First-principles data

With AM05, we obtain for the (110) surface of quaternary Heusler VFeCoAl [F-43m] (8.0 Å film) a density of states within about 0.2 eV of the Fermi level of 0.817 states/eV per atom, a spin polarisation near the Fermi level of -0.53 % and a largest spin moment on one atom of 0.341 μB. Calculations on ZrVS4 [P-6m2] (under +1% of biaxial strain in the (0001) plane) with PBE+D3(BJ) yield a density of states within about 0.4 eV of the Fermi level of 0.397 states/eV per atom, a spin polarisation near the Fermi level of -15.33 % and a largest spin moment on one atom of 0.756 μB. With PET-OMAD-S (machine-learned potential), we obtain for RbLaCl4 [No. 166] (remark: without LO-TO splitting) a highest zone-center phonon frequency of 215 cm-1. Calculations on ZrSiC2 [P63mc] with SevenNet-0 (machine-learned potential) yield an elastic constant C44 of 41.33 GPa and a Poisson's ratio (Hill average) of 0.349. Calculations on the (100) facet of Cd4ZnS3Se2 [No. 44] (8.2 Å thick film) with HSE06+D3(BJ) yield an ionization energy of 6.53 eV. Calculations on the (11-20) facet of MgZn4S5 [No. 160] (5.8 Å thick film) with GGA-PBE yield a surface energy of 0.45 J/m2. As measured, SiC (P63mc) has a band gap of 3.26 eV (4H, indirect). Calculations on 4H-SiC [No. 186] with revPBE+D3(BJ) yield a calculated widest gap near the Fermi level of 2.279 eV and a calculated gap between filled and empty levels of 2.279 eV. Calculations on a Sn dopant on a Ga site (Sn_{Ga}) in β-GaSe [No. 194] (on 1 of 16 sublattice sites) with PBE+D3(BJ) yield a lattice constant a of 3.801 Å, a lattice constant c of 15.93 Å, a mean distance from the doped site to its 4 nearest neighbours of 2.642 Å and a change in volume per atom of 0.929 %. With GGA-PBE, we obtain for HfZrH4 [No. 12] a volume of 8.9 Å³/atom. With GGA-PBE, we obtain for a substitutional Al dopant (Al_{Ni}) in fcc Ni (on 1 of 27 sublattice sites) a substitution energy of -1.63 eV. With PET-MAD-S 1.6 (machine-learned potential), we obtain for a neutral S-on-Se antisite in NbWS2Se2 [P-6m2] (24-atom cell, from the pure elements) (remark: doubtful: it includes the strain energy of another functional's geometry) a formation energy of -0.54 eV. With PET-OMat-S (machine-learned potential), we obtain for the (11-20) facet of HfTaSi2 [No. 166] (7.3 Å thick film) a surface energy of 1.75 J/m2. With GGA-PBE, we obtain for the (010) surface of KLaAl8 [C2/m] (6.6 Å film) a mean distance to the nearest neighbour of 2.814 Å, a distance between the film's outermost nuclei of 5.635 Å and a shortest distance between two atoms of 2.621 Å. Calculations on HfZrSn2S8 [C2/m] with PW91 yield a mean electron effective mass of 0.20 m_e. With GGA-PBE, we obtain for a neutral Ge vacancy (site 1 of 3) in Ge3Si5 [P3m1] (32-atom cell) (remark: doubtful) a net spin moment of the cell of 0.107 μB and a largest spin moment on one atom of 0.025 μB. With MACE-MPA-0 (machine-learned potential), we obtain for Sc substituting for V in Zr3VC4 [Pm-3m] (1 in 4) a substitution energy of -1.53 eV. Calculations on a Pd dopant on an Ir site (Pd_{Ir}) in LaIrSi3 [No. 107] (on 1 of 5 sublattice sites) with GGA-PBEsol yield a density of states within about 0.4 eV of the Fermi level of 0.330 states/eV per atom. With SevenNet-l3i5 (machine-learned potential), we obtain for the (0001) facet of MoPb2 [No. 180] (7.6 Å thick film) a surface energy of -0.26 J/m2. Experiment gives YRh5 (P6/mmm) a band gap of 0 eV (a metal, no gap). Calculations on YRh5 [No. 191] with GGA-PBEsol yield a calculated band gap of 0.00 eV. With GGA-PBEsol, we obtain for the (110) facet of Co2Cu2Al [No. 44] (8.3 Å thick film) a work function of 4.85 eV. With GGA-PBEsol, we obtain for a neutral O vacancy (3-fold site) in HfO2 [Pca21] (24-atom cell, Hf-rich) a formation energy of 1.14 eV. Calculations on a neutral Co antisite on the Pd site (Co_{Pd}) in CoPd3 [No. 221] (32-atom supercell) with GGA-PBE yield a mean outward shift of the defect site's first shell of neighbours of -0.046 Å and a largest shift of a host atom of 0.052 Å. With PBE+D3, we obtain for a sheet of BiSbSe3 [R3m] (1 layer) a calculated smallest direct gap of 1.086 eV. When SnS2 (2H polytype, hexagonal layered, P-3m1) is measured, the ionisation energy is 6.44 eV (single crystal, (001) face, 300 K, XPS valence band and secondary electron cut-off). Calculations on the (001) facet of SnS2 [No. 227] (10.6 Å thick film) with GGA-PBE yield an ionization energy of 6.00 eV.